Q: What does Boltzmann equation in r2SCAN, with Ag's mass set to 63.5 give for chalcopyrite AgAlTe<sub>2</sub> (temperature: 300, grain: 20, mass of: Ag, mass: 63.5)?
A: The average lattice thermal conductivity at 300 K for a grain size of 20 nm (BTE, r2SCAN, atomic mass of one element modified) is 0.88 W/(m·K).

Q: What does r2SCAN meta-GGA give for ZnBeS<sub>2</sub> [R3m]?
A: The optical dielectric constant calculated with r2SCAN is 5.19.

Q: What does r2SCAN meta-GGA give for the (11-26) surface of Zr3N2 [R-3c]?
A: The workfunction is 2.93 eV.

Task: estimate the r2SCAN+D4, from the Fermi surface result for SbTe<sub>2</sub> [P-3m1].
Answer: mean intraband plasma frequency 4.54 eV

Q: What does r2SCAN meta-GGA give for CaBi<sub>2</sub> [Cmcm]?
A: The E<sub>form</sub> is -0.62 eV per atom.

Task: estimate the HSE06 hybrid DFT result for Ba<sub>4</sub>Zr<sub>3</sub>O<sub>10</sub> [I4/mmm].
Answer: calculated smallest direct band-gap energy E<sub>g</sub>,dir 4.90 eV, density 6.16 g/cc and energy above the lowest-energy combination of other phases 0 meV per atom

Task: estimate the an optimally tuned hybrid with spin-orbit coupling result for Lu<sub>2</sub>MoO<sub>6</sub> [C2/c].
Answer: calculated band gap 4.06 eV

Q: What does r2SCAN+U give for CaCu3Sn4O12 [Im-3]?
A: The density is 6.62 g/cc and the energy above the lowest-energy combination of other phases is 21 meV per atom.

Q: What does r2SCAN meta-GGA give for C49 TiGe<sub>2</sub> (spin-unpolarized)?
A: The atomic volume is 16.1 Å³/atom.
Experimentally, TiGe2 (Fddd) has a volume of 15.97 Å³/atom (diffraction).

Task: estimate the HSE06 hybrid DFT result for ferroelectric LiTaO3 [R3c] (temperature: 300).
Answer: highest principal lattice thermal conductivity at 300 K from the Peierls–Boltzmann equation with the HSE06 hybrid functional 7.26 W/(m·K), orientation-averaged phonon thermal conductivity at 300 K excluding phonon-isotope scattering (BTE with the HSE06 hybrid functional) 5.97 W/(m·K), 4-phonon scattering normalised by total scattering for heat-transporting modes at 300 K (phonon Boltzmann equation, HSE06 hybrid DFT) 7.6 %, thermal-conductivity-weighted median phonon mean free path at 300 K from HSE06 BTE calculations 17.2 nm, lattice thermal conductivity κ<sub>a</sub> at 300 K (Boltzmann transport, HSE06 hybrid functional) 5.31 W/(m·K) and BTE-calculated LTC along the b axis at 300 K using HSE06 5.31 W/(m·K)
As measured, LiTaO3 (R3c) has a thermal conductivity of 4.4 W/(m K) (298 K).

Task: estimate the r2SCAN meta-GGA result for MgGa<sub>2</sub>SnN<sub>4</sub>(210) surface [Pmn2<sub>1</sub>].
Answer: surface energy σ 1.72 J m-2

Task: estimate the r2SCAN+rVV10 result for K<sub>2</sub>BeF<sub>4</sub> [Pnma].
Answer: bulk elastic modulus 39 GPa

Q: What does r2SCAN meta-GGA give for HfTiIr<sub>6</sub>(113) surface [P4/mmm]?
A: The workfunction is 4.71 eV.

Task: estimate the r2SCAN+rVV10 result for Ba(N<sub>3</sub>)<sub>2</sub> [P2<sub>1</sub>/m].
Answer: atomic volume 15.9 Å³/atom

Q: What does r2SCAN meta-GGA give for Ti<sub>2</sub>CuIn [I4/mmm]?
A: The net magnetic moment μ is 0.00 μ_B/atom.

Task: estimate the DFT-LDA result for Y<sub>3</sub>Ni<sub>4</sub>Zn<sub>2</sub> [Amm2] (compare: mixture).
Answer: LDA equilibrium volume 16.01 Å³/atom and formation energy in the local density approximation -0.437 eV per atom